Task: estimate the PET-MAD-S 1.6 (machine-learned potential) result for Ruddlesden–Popper Li₂SrNb₂O₇ [Cmcm, orthorhombic] (-0.5% axial strain in the [010] direction).
Answer: V/N 11.7 Å³ per atom
When unstrained Li2SrNb2O7 (Cmcm) is measured, the volume is 11.74 Å³/atom (diffraction).

Q: What does GGA-PBE give for TiVO3 [R3c] (-2% biaxial strain in the (10-10) plane)?
A: The V/N is 10.1 Å³ per atom.

Task: estimate the GGA-PBE result for MgCdSTe [P3m1, trigonal] (ε_biax = +3% in the (0001) plane).
Answer: V/N 30.7 Å³ per atom

Q: What does GGA-PBE give for BiSbSeTe₂ [Imm2, orthorhombic] (+0.75% axial strain in the [100] direction)?
A: The V/N is 31.4 Å³ per atom.

Q: What does DFT-LDA give for cadmium(II) sulfide [P6₃mc, hexagonal] (ε_biax = +1% in the (10-10) plane)?
A: The V/N is 24.6 Å³ per atom.
In experiments on unstrained CdS (F-43m), the volume is 24.81 Å³/atom (diffraction).

Task: estimate the GGA-PBEsol result for GaAlPSb [R3m, rhombohedral] (ε_biax = -1.5% in the (10-10) plane).
Answer: V/N 23.8 Å³ per atom

Task: estimate the AM05 result for Cd₂C [Fm-3m, cubic].
Answer: V/N 16.2 Å³ per atom

Q: What does PBE+D3 give for Cd2SnZnO4 [P4mm]?
A: The V/N is 15.4 Å³ per atom.

Q: What does Stillinger-Weber (force field) give for 8H-ZnS [P63mc] (-2% biaxial strain in the (0001) plane)?
A: The V/N is 19.4 Å³ per atom.
In the lab, unstrained ZnS (8-layer polytype, P63mc) shows a volume of 19.71 Å³/atom (diffraction).

Q: What does GGA-PBE give for ZnS₃ [P-4m2, tetragonal]?
A: The V/N is 18.4 Å³ per atom.

Task: estimate the GFN1-xTB (tight binding) result for Al3InP4 [P-43m] (+1% biaxial strain in the (001) plane).
Answer: V/N 22.8 Å³ per atom

Q: What does r²SCAN give for CsBaI3 [Pnma] (-2.25% uniaxial strain along [001])?
A: The V/N is 50.3 Å³ per atom.